Within DFT-r2SCAN, SmZn2Ge2 (I4/mmm) is found to have a V/N of 19 Å³ per atom. Within DFT-r2SCAN, FeSi (Pm-3m) is found to have a V/N of 10 Å³ per atom. Within r2SCAN+rVV10, RaPbO3 (Pm-3m) is found to have a V/N of 16 Å³ per atom. As measured, LiTaO3 (R3c) has a volume of 10.57 Å³/atom (293 K, diffraction). paraelectric LiTaO3 was studied in DFT-HSE06, where its V/N equals 11 Å³ per atom.